Simulation summary

Formula  Symmetry  Functional  Result  experimental value
CaAs2O6  P-31m  first-order quasi-harmonic phonons in HSE06 (with r2SCAN's k-mesh correction)  vibrationally corrected HSE06 volume V at room temperature 11.59 Å³ per atom; fraction of the positive expansion contribution compensated by NTE modes (mode Grüneisen parameter γ_i < 0) at room temperature, calculated with HSE06 2 %  -
B2 NiAl  Pm-3m  first-order quasi-harmonic phonons in HSE06 (with r2SCAN's k-mesh correction)  vibrationally corrected HSE06 volume V at room temperature 11.93 Å³ per atom; fraction of the positive expansion contribution compensated by NTE modes (mode Grüneisen parameter γ_i < 0) at room temperature, calculated with HSE06 0.00 %  volume 11.96 Å³/atom (diffraction)
ScSbO4  Cmmm  first-order quasi-harmonic phonons in HSE06 (with r2SCAN's k-mesh correction)  vibrationally corrected HSE06 volume V at room temperature 11.90 Å³ per atom; fraction of the positive expansion contribution compensated by NTE modes (mode Grüneisen parameter γ_i < 0) at room temperature, calculated with HSE06 10 %  -
Mg4P6ON12  I-43m  first-order quasi-harmonic phonons in HSE06 (with r2SCAN's k-mesh correction)  vibrationally corrected HSE06 volume V at room temperature 11.59 Å³ per atom; fraction of the positive expansion contribution compensated by NTE modes (mode Grüneisen parameter γ_i < 0) at room temperature, calculated with HSE06 6 %; linear thermal expansion coefficient along the a axis at room temperature (HSE06) 3.3 ppm/K; coefficient of linear thermal expansion α_b along b at room temperature calculated with the HSE06 hybrid functional 3.3 ppm/K; thermal expansion coefficient along the c axis at room temperature (HSE06) 3.3 ppm/K; minimum principal thermal expansivity at room temperature calculated with HSE06 3.3 ppm/K  -